{"formula": "AlGa3S6", "sg": "R3", "case": "Pb dopant on a Ga site (PbGa) (site 2 of 3), 1/9 substitution", "xc": "DFT (PBE)", "remark": "doubtful", "total magnetization of the cell [μB]": 0.140, "maximum atom-resolved spin moment [μB]": 0.022}
{"formula": "anatase-type ZrO2", "case": "neutral missing O atom (VO), in the zirconium-rich limit, using a cell of 30 atoms", "xc": "DFT (r2SCAN)", "remark": "doubtful: it includes the strain energy of another functional's geometry", "E_f [eV]": 1.2}
{"formula": "antimonselite (Sb2Se3)", "case": "2D sheet, 2L", "xc": "SevenNet-0+D3(BJ) (machine-learned potential)", "energy of cleavage [J/m²]": 0.5}
{"formula": "(100) ZrCo2Si2 surface", "sg": "I4/mmm", "case": "3.7 Å thick film", "xc": "rev-vdW-DF2", "density of states N(E) averaged over approximately EF ± 0.2 eV [states/eV per atom]": 0.887}
{"formula": "Ga2AlRh3Th3", "sg": "Amm2", "xc": "DFT (LDA)", "density of states N(E) averaged over approximately EF ± 0.4 eV [states/eV per atom]": 0.655}
{"formula": "monoclinic TaLaO4", "sg": "P21/c", "case": "neutral Cu interstitial (Cu_i), 24 atoms per supercell", "xc": "DFT (PBE)", "maximum change in position of a host atom [angstrom]": 0.186}
{"formula": "Ga3InN4", "sg": "P63mc", "case": "neutral missing N atom (VN) (site 2 of 2), 32-atom supercell, elemental reference states", "xc": "MACE-MPA-0 (machine-learned potential)", "E_f [eV]": 2.7}
{"formula": "Ga2TeSe", "sg": "P3m1", "case": "2D sheet, 2L", "xc": "HSE06@PBE", "remark": "doubtful", "electron affinity (EA) [eV]": 4.2}
{"formula": "(11-20) Mg4SSe3 surface", "sg": "R3m", "case": "8.2 Å thick film", "xc": "DFT (LDA)", "electron affinity (EA) [eV]": 3.7}
{"formula": "Al2PAs", "sg": "R3m", "case": "Cd dopant on an Al site (CdAl) (next to 3 As and 1 P), 1/14 substitution", "xc": "DFT (PBE)", "remark": "doubtful: it includes the strain energy of another functional's geometry", "substitution energy [eV]": 1.8}
{"formula": "Al5Ag2", "sg": "R-3m", "case": "neutral N interstitial (N_i), in the silver-rich limit, using a cell of 28 atoms", "xc": "MACE-MPA-0 (machine-learned potential)", "E_f [eV]": -1.0}
{"formula": "Mo2WNbS8", "sg": "Pmm2", "case": "vanadium dopant on a Mo site (site 1 of 2), 1/4 substitution", "xc": "rev-vdW-DF2", "substitution energy [eV]": 0.1}
{"formula": "litharge (PbO)", "xc": "rev-vdW-DF2", "theoretical largest Eg near the Fermi energy [eV]": 1.309, "theoretical energy gap between occupied and unoccupied states [eV]": 1.309, "lab value": "band gap = 1.9 eV (tetragonal alpha-PbO, optical measurement)"}
{"formula": "(010) Al4PAsSb2 surface", "sg": "Cm", "case": "10.4 Å thick film", "xc": "DFT (LDA)", "electron affinity (EA) [eV]": 4.5}
{"formula": "SiP", "case": "neutral Si-on-P antisite (site 1 of 3) in a sheet, 36-atom cell", "xc": "SCAN", "remark": "doubtful", "ionisation energy [eV]": 5.9}
{"formula": "AgAu4Y", "sg": "F-43m", "xc": "SCAN", "density of states N(E) averaged over approximately EF ± 0.4 eV [states/eV per atom]": 0.462}